Al2LiNaSe4 [C222_1, #20], neutral sodium vacancy defect, 32-atom supercell, referenced to the pure elements
functional: r²SCAN+D3(BJ)
formation energy E_f: 3.53 eV

Al2GaSb3 [Imm2, #44]
functional: r²SCAN
lattice constant a: 4.365 angstrom
lattice parameter b: 13.09 angstrom
c lattice constant: 6.162 angstrom
calculated density: 4.614 g/cm3
nearest-neighbor distance averaged over all atoms: 2.665 angstrom
shortest interatomic distance d_min: 2.660 angstrom

demicheleite-(Br) (bismuth thiobromide) [Pnma, #62], neutral sulfur-on-bromine antisite defect, 24-atom supercell, referenced to the pure elements
functional: SevenNet-0+D3(BJ) (machine-learned potential)
formation energy E_f: 1.40 eV

lead zirconate titanate 50/50 (Pb2ZrTiO6) [P4mm, #99]
functional: rSCAN
theoretical band gap: 2.78 eV

C14 Os2Hf
functional: GGA-PBE
density of states within about 0.4 eV of the Fermi energy: 0.894 states/eV per atom

Ca2P [R-3m, #166]
functional: GGA-PBEsol
volume: 33.5 Å³ per atom

ordered Mo0.5W0.5S2 [C2/m, #12], atomically thin sheet, 1L
functional: vdW-DF-C09
theoretical band gap: 1.83 eV
experiment: Mo0.5W0.5S2 (alloy, P63/mmc): optical gap = 1.87 eV (1 layer, reflectance contrast at room temperature)

GeSSe [P3m1, #156]
functional: r²SCAN+D3(BJ)
remark: doubtful
hole effective mass mh* harmonically averaged over directions: 0.527 m_0